{"formula": "PdOF3", "sg": "C2/m, No. 12", "xc": "HSE06", "calculated band gap [eV]": 0.0}
{"formula": "RbTaH6", "sg": "Pmmm, No. 47", "case": "at a pressure of 2.5 GPa", "xc": "LDA", "calculated band gap [eV]": 0.0}
{"formula": "ordered In0.5Ga0.5Sb", "sg": "Cmmm, No. 65", "xc": "HSE06", "calculated band gap [eV]": 0.0, "lab value": "In0.5Ga0.5Sb (alloy, F-43m): band gap = 0.43 eV"}
{"formula": "bismuth-IV", "case": "-2% uniaxial strain parallel to [010]", "xc": "HSEsol", "calculated band gap [eV]": 0.0, "lab value": "Bi (phase not stated): band gap = 0.8 eV (monolayer, planar honeycomb bonded to SiC(0001), topologically nontrivial gap)"}
{"formula": "ZrSn2S6", "sg": "R-3", "xc": "HSE06+D3(BJ)", "calculated band gap [eV]": 1.2}
{"formula": "AgCd2GaO4", "sg": "Fmm2, No. 42", "xc": "BLYP", "calculated band gap [eV]": 0.0}
{"formula": "Lu2SSe2", "sg": "Immm, No. 71", "case": "+1% uniaxial strain parallel to [001]", "xc": "LDA", "calculated band gap [eV]": 0.8}
{"formula": "HgInTeI", "sg": "P3m1, No. 156", "case": "-0.8% (0001) biaxial strain", "xc": "DD-RSH-CAM", "calculated band gap [eV]": 1.9}
{"formula": "ordered GaTe0.5S0.5", "sg": "R3m, No. 160", "case": "-3% uniaxial strain parallel to [1-100]", "xc": "HSE06+D3", "calculated band gap [eV]": 1.2}
{"formula": "Zr4HfSiN2", "sg": "P-6m2, No. 187", "case": "+2.4% (0001) biaxial strain", "xc": "PBEsol", "calculated band gap [eV]": 0.0}
{"formula": "Cr5NiS8", "sg": "P2/m", "xc": "OFR2", "calculated band gap [eV]": 0.0}
{"formula": "MgScRhPt", "sg": "P-42m", "xc": "HSE12s", "calculated band gap [eV]": 0.0}
{"formula": "HfZrTaS6", "case": "free-standing 2D crystal", "xc": "r²SCAN", "calculated band gap [eV]": 0.0}
{"formula": "Lu3YO6", "sg": "R-3, No. 148", "xc": "HSE06", "calculated band gap [eV]": 5.5}
{"formula": "Ga6AsP5", "sg": "C222, No. 21", "xc": "GW (G0W0@r2SCAN)", "calculated band gap [eV]": 2.2}
{"formula": "CdMoN2", "sg": "P6_3mc, No. 186", "case": "-1.5% [0001] uniaxial strain, lateral dimensions fixed", "xc": "r²SCAN", "calculated band gap [eV]": 0.0}
{"formula": "Sn2HfF8", "sg": "C2/m", "case": "-0.75% biaxial strain in the (001) plane", "xc": "evGW0@r2SCAN", "calculated band gap [eV]": 6.7}
{"formula": "MoReS2Te2", "sg": "Cm, No. 8", "case": "sheared by +1.2% between the [001] and [010] axes", "xc": "HSE06+D3(BJ)", "calculated band gap [eV]": 0.0}
{"formula": "alpha-oxygen", "case": "starting from the C2/c structure", "xc": "DD-r2SCANH", "calculated band gap [eV]": 10.7}
{"formula": "CoBiO3", "sg": "Pm-3m", "xc": "HSE06", "calculated band gap [eV]": 2.1, "lab value": "CoBiO3 (tetragonal perovskite, P4mm): band gap = 1.7 eV (powder, soft X-ray emission and absorption)"}
{"formula": "C4H8I4Sn", "sg": "P-421c", "xc": "optPBE-vdW", "calculated band gap [eV]": 2.9}
{"formula": "MgAl10O16", "sg": "R3m, No. 160", "case": "-1.6% uniaxial strain parallel to [1-100]", "xc": "PBEsol", "calculated band gap [eV]": 4.6}
{"formula": "ScCr2Ge2", "sg": "I4/mmm", "case": "-0.5% biaxial strain in the (001) plane", "xc": "SOGGA", "calculated band gap [eV]": 0.0}
{"formula": "BiN2F5", "sg": "Immm", "case": "-1.5% biaxial strain in the (100) plane", "xc": "OFR2", "calculated band gap [eV]": 2.7}